First-principles data

* KNaH2O2 (Pm), on the lattice of RbNaH2O2: PBE+D3(BJ) calculated VBM–CBM gap 2.68 eV
* 4H-ZnS (P63mc), -0.75% biaxial strain in the (0001) plane: DFT-PBEsol calculated VBM–CBM gap 2.13 eV; vs lab value: unstrained ZnS (4H, P63mc): band gap = 3.85 eV
* Hf2GeSiO8 (#82), (110) plane strained biaxially by +3%: WC calculated VBM–CBM gap 3.93 eV
* AgIn (#123), (110) plane strained biaxially by +2%: MS2 calculated VBM–CBM gap 0.00 eV
* CrNbCSi (#160): DFT-PBEsol calculated VBM–CBM gap 0.00 eV
* SrBrI, isolated sheet: HSE06@PBE calculated VBM–CBM gap 5.49 eV
* Ni3Fe (#225): r2SCAN+rVV10 calculated VBM–CBM gap 0.00 eV
* MoVN2 (#25): DFT-PBE calculated VBM–CBM gap 0.00 eV
* HfMoO5 (#5), pressure: 8 GPa: DFT-PBEsol calculated VBM–CBM gap 2.05 eV
* Ta2Nb2CN3 (#139), pressure: 5 GPa: DFT-PBEsol calculated VBM–CBM gap 0.00 eV
* stannous fluoride (#136): GLLB-SC calculated VBM–CBM gap 4.61 eV
* NaPt2 (#227), at the lattice parameters of NaAg2: DFT-r2SCAN calculated VBM–CBM gap 0.00 eV
* t-selenium, (10-10) plane strained biaxially by +1.6%: DFT-HSE06 calculated VBM–CBM gap 0.95 eV; vs lab value: unstrained Se (hexagonal, P3121): band gap = 1.74 eV (300 K, direct)
* L12 CuNi3: revPBE calculated VBM–CBM gap 0.00 eV
* Ta2PSbS2 (#8), shear strain of +1.5% between the [010] and [100] directions: MS2 calculated VBM–CBM gap 0.00 eV
* MoSeTe, isolated sheet, +1.2% in-plane biaxial strain: HSEsol calculated VBM–CBM gap 1.81 eV
* BST50 (#123): DFT-PBE calculated VBM–CBM gap 1.75 eV; vs lab value: BaSrTi2O6 (alloy, Pm-3m): band gap = 3.46 eV (film, optical absorption edge)
* BeCd2HgTe4 (#6), (010) plane strained biaxially by +1.5%: PBE0@PBE calculated VBM–CBM gap 1.80 eV
* CaPbTi2S6 (#123): rSCAN calculated VBM–CBM gap 0.00 eV
* CdZnBr4, isolated sheet: DFT-HSE06 calculated VBM–CBM gap 4.53 eV
* Mo2PS2 (#166), pressure: 6 GPa: r2SCAN+rVV10 calculated VBM–CBM gap 0.00 eV
* GaAl3N4 (#6), Pm-ordered, unlike-pair fraction 33%: DFT-PBEsol calculated VBM–CBM gap 3.45 eV; vs lab value: GaAl3N4 (alloy, P63mc): band gap = 5.2 eV (film, doped, 295 K, photoluminescence)
* WTiS3Se (#156), pressure: 6 GPa: WC calculated VBM–CBM gap 0.00 eV
* Zn3HgSTe3 (#156), at the lattice parameters of Cd3HgSTe3: DFT-PBE calculated VBM–CBM gap 0.00 eV